Calculated properties

| compound | space group | case | theory | remark | top zone-centre optical mode [cm^-1] | experiment |
|---|---|---|---|---|---|---|
| CdCu2GeSe3Te | Cm, No. 8 | +1% uniaxial strain along [010], other dimensions held | PBEsol | without LO-TO splitting | 247 | - |
| NbS2Se2W | P3m1, No. 156 | - | r2SCAN+D3(BJ) | without LO-TO splitting | 405 | - |
| P2Pd | C2/c, No. 15 | - | PBEsol | without LO-TO splitting | 458 | - |
| KN3 | R-3m, No. 166 | - | PBEsol | without LO-TO splitting | 2205 | KN3 (I4/mcm): highest zone-centre phonon = 2002 cm⁻¹ (infrared) |
| Ca3GeO | Imma, No. 74 | - | vdW-DF-cx | without LO-TO splitting | 390 | - |
| Si3Sn5 | Amm2, No. 38 | - | PBEsol | without LO-TO splitting | 386 | - |
| C2CuNa | P4/mmm, No. 123 | -1% biaxial strain in the (110) plane | PBEsol | without LO-TO splitting | 2001 | - |
| GeMo2SiTi2 | P4mm, No. 99 | - | PBEsol | without LO-TO splitting | 386 | - |